DFT results

cubic niobium-three-tin by SevenNet-l3i5 (machine-learned potential) -> V/N 19.0 Å^3/atom [lab value: volume 18.42 Å³/atom (diffraction)]
PbCdSTe (space group R3m) by AM05 -> effective mass of electrons 0.15 m_0
TaPt2Ni (space group I4/mmm) by DFT-r2SCAN -> calculated bandgap 0.00 eV
ordered Hf0.5Zr0.5Nb (space group Cmm2) by DFT-r2SCAN -> V/N 20.3 Å^3/atom
Sr2RuNbO6 (space group Fm-3m) by DFT-PBEsol -> net magnetization 0.09 μ_B/atom
V2CoNiSi2 (space group P-3m1), 2 + 2 superlattice by DFT-PBEsol -> calculated bandgap 0.00 eV
Ni5CuIn2 (space group R-3m) by DFT-r2SCAN -> V/N 12.8 Å^3/atom
SmCoGe (space group P4/nmm) by DFT-PBEsol -> net magnetization 2.03 μ_B/atom
FeIr4ZnGa2 (space group P4/mmm) by DFT-PBEsol -> average DOS within approximately ±0.4 eV of the Fermi level 0.426 states/eV per atom, DOS spin polarization near E_F -27.38 %, largest single-site spin moment (m_max) 3.122 μ_B, local orbital moment on the most magnetic species 0.068 μ_B, VRH shear modulus G 101.5 GPa, isotropic Young's modulus in the Voigt–Reuss–Hill (VRH) scheme 268.4 GPa
PtSeS (space group P3m1) by rev-vdW-DF2 -> average DOS within approximately ±0.4 eV of the Fermi level 0.240 states/eV per atom
Sc4Ir2CoNi (space group R-3m), 1 + 1 superlattice by DFT-r2SCAN -> average DOS within approximately ±0.4 eV of the Fermi level 0.514 states/eV per atom, VRH shear modulus G 50.55 GPa, isotropic Young's modulus in the Voigt–Reuss–Hill (VRH) scheme 136.3 GPa, Poisson's ratio ν_H in the Hill approximation 0.348, longitudinal acoustic velocity (polycrystalline average) 4.958 km/s, polycrystalline transverse sound velocity 2.391 km/s
CuPtAl3 (space group P2/c), 2 + 2 superlattice by DFT-PBEsol -> V/N 15.3 Å^3/atom